Computed values

MnGe2O6 (space group #15); r²SCAN+U; band gap pressure coefficient 35.8 meV/GPa; computed volume deformation potential of the band gap a_V -4.03 eV; computed direct band gap deformation potential ∂E_g,dir/∂ln V -3.81 eV; d(log moment)/d(log volume) 0.28; bulk modulus of elasticity 113 GPa
AsO2 (space group #11); r²SCAN+rVV10; band gap pressure coefficient 15.4 meV/GPa; computed volume deformation potential of the band gap a_V -0.44 eV; computed direct band gap deformation potential ∂E_g,dir/∂ln V -0.44 eV; bulk modulus of elasticity 28.8 GPa
C4H6ON2S2 (space group #2); r²SCAN+rVV10; band gap pressure coefficient -59.7 meV/GPa; computed volume deformation potential of the band gap a_V 0.63 eV; computed direct band gap deformation potential ∂E_g,dir/∂ln V 0.63 eV; bulk modulus of elasticity 10.6 GPa
MgHgZn2Se4 (space group #121); r²SCAN+rVV10; band gap pressure coefficient 56.1 meV/GPa; computed volume deformation potential of the band gap a_V -3.32 eV; computed direct band gap deformation potential ∂E_g,dir/∂ln V -3.32 eV; bulk modulus of elasticity 59.1 GPa
KC3O5N4H (space group #2); DFT (r2SCAN); band gap pressure coefficient -32.1 meV/GPa; computed volume deformation potential of the band gap a_V 0.55 eV; computed direct band gap deformation potential ∂E_g,dir/∂ln V 0.55 eV; bulk modulus of elasticity 17.1 GPa
NiZrF6 (space group R-3); r²SCAN+U; band gap pressure coefficient -52.3 meV/GPa; computed volume deformation potential of the band gap a_V 0.47 eV; computed direct band gap deformation potential ∂E_g,dir/∂ln V 0.42 eV; d(log moment)/d(log volume) -0.01; bulk modulus of elasticity 9.0 GPa
MnSn4Se5 (space group #79); r²SCAN+rVV10; band gap pressure coefficient -130 meV/GPa; computed volume deformation potential of the band gap a_V 4.85 eV; d(log moment)/d(log volume) 0.08; bulk modulus of elasticity 37.4 GPa
K3TaSe4 (space group #62); r²SCAN+rVV10; band gap pressure coefficient -25.0 meV/GPa; computed volume deformation potential of the band gap a_V 0.48 eV; computed direct band gap deformation potential ∂E_g,dir/∂ln V 0.44 eV; bulk modulus of elasticity 19.0 GPa
LaMoO4F (space group #12); DFT (r2SCAN); band gap pressure coefficient -3.3 meV/GPa; computed volume deformation potential of the band gap a_V 0.21 eV; bulk modulus of elasticity 61.8 GPa
GaTiF6 (space group #2); r²SCAN+U; band gap pressure coefficient -63.3 meV/GPa; computed volume deformation potential of the band gap a_V 1.44 eV; d(log moment)/d(log volume) 0.09; bulk modulus of elasticity 22.7 GPa
C5H11N2O5P (space group #2); r²SCAN+rVV10; band gap pressure coefficient -58.7 meV/GPa; computed volume deformation potential of the band gap a_V 1.10 eV; computed direct band gap deformation potential ∂E_g,dir/∂ln V 0.95 eV; bulk modulus of elasticity 18.7 GPa
Ba2Al2S5 (space group #15); r²SCAN+rVV10; band gap pressure coefficient -40.7 meV/GPa; computed volume deformation potential of the band gap a_V 1.59 eV; computed direct band gap deformation potential ∂E_g,dir/∂ln V 1.44 eV; bulk modulus of elasticity 39.0 GPa
MgNiPt2O6 (space group #65); r²SCAN+U; band gap pressure coefficient 12.8 meV/GPa; computed volume deformation potential of the band gap a_V -2.77 eV; computed direct band gap deformation potential ∂E_g,dir/∂ln V -3.49 eV; bulk modulus of elasticity 217 GPa
CoW3(PO4)6 (space group #146); r²SCAN+U; band gap pressure coefficient 7.3 meV/GPa; computed volume deformation potential of the band gap a_V -0.48 eV; computed direct band gap deformation potential ∂E_g,dir/∂ln V -0.44 eV; d(log moment)/d(log volume) 0.11; bulk modulus of elasticity 65.7 GPa
YScGeO5 (space group C2/c); DFT (r2SCAN); band gap pressure coefficient 31.5 meV/GPa; computed volume deformation potential of the band gap a_V -3.64 eV; computed direct band gap deformation potential ∂E_g,dir/∂ln V -3.64 eV; bulk modulus of elasticity 116 GPa
K3FeSe3 (space group #14); r²SCAN+rVV10; band gap pressure coefficient -27.0 meV/GPa; computed volume deformation potential of the band gap a_V 0.54 eV; computed direct band gap deformation potential ∂E_g,dir/∂ln V 0.48 eV; d(log moment)/d(log volume) 0.11; bulk modulus of elasticity 19.8 GPa
Zr3N4 (space group #166); DFT (r2SCAN); band gap pressure coefficient -6.8 meV/GPa; computed volume deformation potential of the band gap a_V 1.41 eV; computed direct band gap deformation potential ∂E_g,dir/∂ln V 2.55 eV; bulk modulus of elasticity 208 GPa [measured: Zr3N4 (I-43d): bulk modulus 217 GPa (give or take 20, corrected for porosity, by picosecond laser ultrasonics, on a porous, oxygen-bearing polycrystal)]
K3AuGe4 (space group #59); DFT (r2SCAN); band gap pressure coefficient -52.4 meV/GPa; computed volume deformation potential of the band gap a_V 1.06 eV; computed direct band gap deformation potential ∂E_g,dir/∂ln V 0.61 eV; bulk modulus of elasticity 20.1 GPa
BaFe2F8 (space group #5); r²SCAN+U; band gap pressure coefficient -4.0 meV/GPa; computed volume deformation potential of the band gap a_V 0.25 eV; computed direct band gap deformation potential ∂E_g,dir/∂ln V 0.25 eV; d(log moment)/d(log volume) 0.00; bulk modulus of elasticity 61.0 GPa
NaBaFe2F9 (space group P21/c); r²SCAN+U; band gap pressure coefficient -20.1 meV/GPa; computed volume deformation potential of the band gap a_V 1.06 eV; computed direct band gap deformation potential ∂E_g,dir/∂ln V 1.07 eV; d(log moment)/d(log volume) 0.02; bulk modulus of elasticity 52.6 GPa
Ba3Sb4 (space group #43); r²SCAN+rVV10; band gap pressure coefficient -48.0 meV/GPa; computed volume deformation potential of the band gap a_V 1.48 eV; computed direct band gap deformation potential ∂E_g,dir/∂ln V 1.71 eV; bulk modulus of elasticity 30.8 GPa
CaSeO4 (space group I41/amd); DFT (r2SCAN); band gap pressure coefficient 43.9 meV/GPa; computed volume deformation potential of the band gap a_V -3.26 eV; computed direct band gap deformation potential ∂E_g,dir/∂ln V -3.26 eV; bulk modulus of elasticity 74.2 GPa
KGaCl4 (space group #62); r²SCAN+rVV10; band gap pressure coefficient 21.2 meV/GPa; computed volume deformation potential of the band gap a_V -0.31 eV; computed direct band gap deformation potential ∂E_g,dir/∂ln V -0.31 eV; bulk modulus of elasticity 14.8 GPa
Cu3NbTe3S (space group #160); r²SCAN+rVV10; band gap pressure coefficient -30.7 meV/GPa; computed volume deformation potential of the band gap a_V 1.24 eV; computed direct band gap deformation potential ∂E_g,dir/∂ln V 1.80 eV; bulk modulus of elasticity 40.3 GPa